{"formula": "AlGa5N6", "sg": "Cm, #8", "xc": "SevenNet-l3i5 (machine-learned potential)", "min. optical phonon freq. at Γ (imag. as negative) [cm^-1]": 139.2}
{"formula": "HgPb2TeO6", "sg": "Fm-3m", "xc": "PBE", "min. optical phonon freq. at Γ (imag. as negative) [cm^-1]": -211.1}
{"formula": "Sn2Hg2S2TeSe", "sg": "Pmm2, #25", "xc": "MACE-MPA-0 (machine-learned potential)", "min. optical phonon freq. at Γ (imag. as negative) [cm^-1]": -67.04}
{"formula": "WVO4", "sg": "Cmmm", "xc": "CHGNet 0.3.0 (machine-learned potential)", "remark": "doubtful: it relaxed to a cell whose proportions differ from the given one's by over 8%; without LO-TO splitting", "top zone-centre optical mode [cm^-1]": 613}
{"formula": "In6WO12", "sg": "R-3", "case": "+3% biaxial strain in the (0001) plane", "xc": "LDA", "conduction-band effective mass [m_0]": 0.24}
{"formula": "Ti4La2LiNaO12", "sg": "P1, #1", "xc": "MACE-MPA-0 (machine-learned potential)", "cell volume per atom [Å³ per atom]": 12}
{"formula": "NiIn2SnO6", "sg": "P-6m2", "case": "+3.6% biaxial strain in the (0001) plane", "xc": "vdW-DF2", "remark": "doubtful: the gap is so narrow that the bands may be crossed or inverted", "calculated lowest direct band-gap energy E_dir [eV]": 0.080}
{"formula": "fcc Ni", "xc": "r²SCAN", "cell volume per atom [Å³ per atom]": 11, "measured": "volume 10.94 Å³/atom (diffraction)"}
{"formula": "GeSiO4", "sg": "C2/m", "case": "on the lattice of HfSiO4", "xc": "HSE06@PBE", "calculated lowest direct band-gap energy E_dir [eV]": 2.013}
{"formula": "Nb2WCN2", "sg": "P3m1", "case": "-0.8% uniaxial strain along [0001]", "xc": "PBE", "DOS within ~0.2 eV of EF [states/eV per atom]": 0.202, "ΔE vs. the undeformed cell [meV atom⁻¹]": 1.713, "σ (uniaxial, tension positive) [GPa]": -5.903}
{"formula": "Ge4SSe2Te", "sg": "Pm, #6", "case": "+0.5% uniaxial deformation along [010]", "xc": "rev-vdW-DF2", "d_max from Se to its first coordination shell [Å]": 2.624, "strain averaged over the two transverse directions [%]": -0.198}
{"formula": "SnHfO4", "sg": "Cmmm, #65", "xc": "r²SCAN", "remark": "doubtful: it includes the strain energy of another functional's geometry", "E − E(R-3m) [meV atom⁻¹]": -163.1}